Computed values

B-Ta2O5 [C2/c]; r2SCAN+U; calculated lowest direct bandgap 3.85 eV; vs lab value: Ta2O5 (Amm2): band gap 4.0 eV (powder, diffuse reflectance)